Formula, Symmetry, System, Theory, Remark, Result, measured
SnSi4C5, P3m1, "point defect v_{Si}⁰ (site 3 of 4), 30-atom cell", DFT (PBE), "doubtful: the moment doesn't fit the electron count, so bands are partly filled on this k-mesh", total magnetic moment per cell 1.679 μ_B; maximum atom-resolved spin moment 0.725 μ_B, -
RhSi(001) surface, P21/c, 7.7 Å film, MS2, -, mean density of states in a window of roughly ±0.2 eV centred on E_F 0.360 states/eV per atom, -
Sn3Ge4Si3, R3m, "point defect Sn_{Si}⁰ (next to 4 Sn), 30-atom cell, from the pure elements", PET-OMAD-S+D3(BJ) (machine-learned potential), -, formation energy 0.07 eV, -
SnPb2Se3, P-3m1, "point defect Te_{Se} (next to 6 Pb), 1 in 12", DFT (r2SCAN), -, a-axis lattice constant 4.353 Å; lattice parameter c 10.69 Å; average distance from the dopant site to its 6 nearest neighbors 3.181 Å; ΔV/V (per-atom volumes) 1.492 %, -
Al8PbIn3, P-3m1, -, MACE-MPA-0 (machine-learned potential), doubtful: it relaxed to a cell whose proportions differ from the given one's by over 8%, bulk modulus 51 GPa, -
tellurantimony (Sb2Te3), -, "atomically thin sheet, 1 layer", hybrid DFT (HSE06), -, VBM depth below vacuum 5.25 eV, -
CdZn3TeSe2S, Cm, -, rSCAN, doubtful: it includes the strain energy of another functional's geometry, formation energy per atom -0.74 eV/atom, -
Zr3Ti2VC6, C2/m, "(010) surface, 14.3 Å film", DFT (r2SCAN), -, vacuum work function 3.23 eV, -
RbLaS2, R-3m, -, optB88-vdW, -, volume per atom 30.6 A^3/atom, "volume = 30.54 Å³/atom (293 K, diffraction)"
Al4P3As(010) surface, Cm, 7.8 Å film, rev-vdW-DF2, doubtful: it includes the strain energy of another functional's geometry, surface energy 1.02 J m-2, -
SnPb2S2Te, C2, -, DFT (PBEsol), -, volume per atom 27.5 A^3/atom, -
orthorhombic tridymite (SiO2), C2221, -, DFT (PBEsol), -, a-axis lattice constant 4.999 Å; lattice parameter b 8.876 Å; lattice parameter c 8.315 Å, "a = 5.034, b = 8.755, c = 8.212 Å (diffraction, on the paper's own axes)"